DFT results

## LaNi2P2 (space group #139), -1% biaxial strain parallel to (001)
DFT-PBEsol results
phonon-limited basal-plane resistivity at 300 K: 26.90 μΩ cm
phonon-limited electrical resistivity ρ_c at 300 K: 17.93 μΩ cm
EPC constant λ: 0.305
electron mean free path at 300 K: 7.699 nm
expt.: unstrained LaNi2P2 (I4/mmm): resistivity = 152 μΩ cm (polycrystal, 300 K, four-probe ac)

## Heusler MnRh2Sn (space group #225)
DFT-PBEsol results
near-Fermi-level density of states (DOS, window half-width ≈ 0.2 eV): 0.517 states/eV per atom
average Fermi velocity: 4.137 10⁵ m/s
spin polarization P close to the Fermi level: 2.63 %
maximum site-projected spin moment: 3.814 Bohr magnetons

## LiO2Tl (space group #156)
PET-OMAD-S (machine-learned potential) results
remark: without LO-TO splitting
highest optical phonon frequency at Γ: 547 cm^-1

## In3Pd2 (space group #164), ε_[11-20] = +2%, uniaxial
DFT-r2SCAN results
lowest zone-center optical phonon frequency (negative if imaginary): 87.79 cm^-1